PBEsol predicts that Ca2LaY (P4mm) has a volume of 36.3 Å³/atom.
LAK predicts that Cs2Mg2PAs (P4mm) has a volume of 30.4 Å³/atom.
LDA gives WTlOI2Br2 (C2/m) a volume of 26.1 Å³/atom.
PET-MAD-S 1.6 (machine-learned potential) gives YPd2Al (R-3m) a volume of 18.8 Å³/atom.
MACE-MPA-0 (machine-learned potential) predicts that Hf3In (Pm-3n) (external pressure of 6 GPa) has a volume of 20.7 Å³/atom.
HSE06 gives La3Pt6CuAu2 (C2/m) a volume of 19.1 Å³/atom.
rigid-ion Morse (force field) gives ordered Sn0.25Ge0.75O2 (C2/m) a volume of 10.0 Å³/atom.
HSE06 predicts that LaNiO2 (P4/mmm) (-2% biaxial strain in the (100) plane) (remark: doubtful) has a volume of 12.8 Å³/atom.
SOGGA predicts that V3B2 (P4/mbm) has a volume of 9.6 Å³/atom. In the lab, V3B2 (P4/mbm) shows a volume of 10.02 Å³/atom (diffraction).
SevenNet-0 (machine-learned potential) predicts that Gd3KNa2S6 (C2/m) has a volume of 24.9 Å³/atom.
rSCAN gives Cr2Mn3Al (P4/mmm) a volume of 11.1 Å³/atom.
optPBE-vdW gives TeSe2 (C2/m) a volume of 29.2 Å³/atom.